First-principles data

## monoclinic SrMgBi4O8 in Cm
DFT-r2SCAN results
remark: doubtful
hole effective mass (harmonic mean over directions): 1.589 m_e

## tetragonal CaMoO4 in I4_1/a, under 16 GPa pressure
DFT-HSE06 results
computed band-gap energy: 5.0 eV
experiment: CaMoO4 (tetragonal scheelite, I41/a) at ambient pressure: band gap = 4.5 eV (single crystal, optical absorption)